Volume, by material and method

URe2 (P63/mmc): calculated: MACE-MPA-0 (machine-learned potential) 18.13 Å³/atom; GGA-PBEsol 17.56 Å³/atom; r²SCAN 17.89 Å³/atom | expt.: 18.24 Å³/atom (diffraction)
PrMnO3 (Pnma): calculated: r2SCAN+U 12.21 Å³/atom; r²SCAN 11.9 Å³/atom | expt.: 12.15 Å³/atom (diffraction)
TiCd (P4/nmm): calculated: r²SCAN 18.81 Å³/atom; GGA-PBE 19.17 Å³/atom; GGA-PBEsol 18.18 Å³/atom | expt.: 18.88 Å³/atom (diffraction)
CaB5O8(OH)·H2O (P21/c): calculated: r2SCAN+rVV10 9.41 Å³/atom | expt.: 9.61 Å³/atom (diffraction)
Gd2S3 (Pnma): calculated: HSE 22.18 Å³/atom; GGA-PBEsol 21.25 Å³/atom; r²SCAN 22.25 Å³/atom | expt.: 22.06 Å³/atom (293 K, diffraction)
6R-PbI2: calculated: DFT-LDA 39.38 Å³/atom; GGA-PBE 49.71 Å³/atom; rVV10 43.03 Å³/atom | expt.: 41.84 Å³/atom (diffraction)
Rb3VS4 (Pnma): calculated: r2SCAN+rVV10 29.75 Å³/atom | expt.: 29.94 Å³/atom (153 K, diffraction)
C10H20N4O6 (P21/c): calculated: r2SCAN+rVV10 8.1 Å³/atom | expt.: 8.90 Å³/atom (296 K, diffraction)
SmCo9Si4 (I4/mcm): calculated: GGA-PBE 12.18 Å³/atom; r²SCAN 12.15 Å³/atom | expt.: 12.45 Å³/atom (diffraction)
C6H8N2O3S (P21/c): calculated: r2SCAN+rVV10 9.15 Å³/atom | expt.: 9.51 Å³/atom (295 K, diffraction)
Ho6Mn23 (Fm-3m): calculated: r²SCAN 17.56 Å³/atom | expt.: 16.20 Å³/atom (diffraction)
V3Se4 (C2/m): calculated: r2SCAN+rVV10 19.06 Å³/atom; DFT-LDA 17.14 Å³/atom; r²SCAN 19.39 Å³/atom | expt.: 18.24 Å³/atom (diffraction)
AgPdF6 (P-1): calculated: r²SCAN 13.29 Å³/atom; GGA-PBE 14.61 Å³/atom | expt.: 13.19 Å³/atom (diffraction)
Ba3B6O11F2 (P21): calculated: r2SCAN+rVV10 11.95 Å³/atom; r²SCAN 12.1 Å³/atom | expt.: 12.03 Å³/atom (296 K, diffraction); 12.03 Å³/atom (293 K, diffraction)
BaAg2Ge2 (I4/mmm): calculated: GGA-PBE 23.51 Å³/atom; DFT-LDA 21.37 Å³/atom; GGA-PBEsol 22.12 Å³/atom | expt.: 22.42 Å³/atom (diffraction)
C22H4O2F8 (P-1): calculated: HSE06+D3 10.98 Å³/atom; r2SCAN+D3(BJ) 10.5 Å³/atom; r2SCAN+rVV10 10.28 Å³/atom | expt.: 11.08 Å³/atom (296 K, diffraction)